Ca2Co2O5 (Pbcm): calculated and measured properties

Volume
- calculated, r2SCAN+U: 11.88 Å³/atom
- experiment: 12.01 Å³/atom (300 K, diffraction)